DFT results

vdW-DF-cx gives Sn2Co2Ba (I4/mmm) a magnetization M of 0.15 μ_B/atom.
r²SCAN+D3(BJ) predicts that ordered InSe0.5S0.5 (Pmn21) has an atomic volume of 25.2 Å3/atom.
BEEF-vdW predicts that AlGa2ZnCa (I-4m2) ((001) in-plane biaxial strain of -1.5%) has an atomic volume of 19.6 Å3/atom.
Experiment gives unstrained Cu2ZnSnS4 (I-4) a volume of 20.02 Å³/atom (293 K, diffraction). PET-OMat-S+D3(BJ) (machine-learned potential) gives Cu2ZnSnS4 (I-4) (-4.5% uniaxial strain along [001]) an atomic volume of 19.4 Å3/atom.
LDA gives Cu3Ni (Pmmm) a formation enthalpy of 0.02 eV atom⁻¹.
HSE06 predicts that BiInK2I6 (R3) has an ω_max(Γ) of the simulation cell of 108.2 1/cm.
SevenNet-l3i5 (machine-learned potential) predicts that Mg3Al3Sb3SO2 (Cm) has a bulk elastic modulus of 46 GPa.
PBEsol predicts that CuAgSrGe2 (I-4m2) has an elastic stiffness coefficient c33 of 134.2 GPa, an elastic stiffness coefficient c44 of 42.86 GPa, a ν_H of 0.284, a longitudinal acoustic velocity (polycrystalline average) of 4.331 km s⁻¹, a transverse elastic wave velocity in the polycrystal of 2.381 km s⁻¹ and a Debye temperature Θ_D from the average sound velocity of 293.6 K.
vdW-DF-cx predicts that YLiTe2 (P4/mmm) has a DOS near E_F (about ±0.2 eV) of 0.229 states/eV per atom, a mean magnitude of the group velocity on the Fermi surface of 2.908 10⁵ m/s, a polycrystalline shear modulus in the Voigt-Reuss-Hill approximation of 27.10 GPa, an isotropic Young's modulus in the Voigt–Reuss–Hill (VRH) scheme of 69.17 GPa, an elastic stiffness coefficient c11 of 77.39 GPa and an elastic stiffness coefficient c12 of 45.18 GPa.
In experiments on GeSb4Te7 (amorphous), the optical gap is 0.5 eV (film, optical transmission). HSE06 predicts that hexagonal GST147 (P-3m1) (+1.6% [1-100] uniaxial strain) has a computed band gap of 0.45 eV.
HSE06 gives AlYAg (P63/mmc) (cell parameters taken from MgYAl) a DOS near E_F (about ±0.2 eV) of 0.585 states/eV per atom.
PBEsol gives Na2YScS4 (P-3m1) a frequency of the lowest Γ-point optical mode (negative values denote imaginary frequencies) of 43.83 1/cm, a mean κ_lat (T = 300 K) of 4.184 W/(m·K), a κ_L perpendicular to c at 300 K of 5.457 W/(m·K), a lattice thermal conductivity parallel to c (300 K) of 1.640 W/(m·K) and a Tr(κ_L)/3 at 300 K with zero isotopic mass variance of 4.196 W/(m·K).